Calculated properties

When Co$_{5}$AlCu (I4mm) is calculated with PBEsol, the crystallographic density D$_{x}$ is 8.406 g/cc, the mean NN distance is 2.425 Å, the length of lattice vector a is 2.563 Å, the c is 23.17 Å and the average Al-site bond length (12 nearest neighbors) is 2.505 Å.
When CrFe$_{5}$Al$_{2}$ (I4/mmm) (-1.2% uniaxial strain along [001]) is calculated with MS1, the calculated energy band gap is 0.00 eV.
When HfSnS$_{2}$Te$_{2}$ (P$\bar{3}$m1) is calculated with r2SCAN, the calculated energy band gap is 0.00 eV.
Experimentally, LuPO4 (I41/amd) has a volume of 11.40 Å³/atom (diffraction). When zircon-type LuPO$_{4}$ (I4$_{1}$/amd) is calculated with N12, the atomic volume is 11.3 Å3/atom.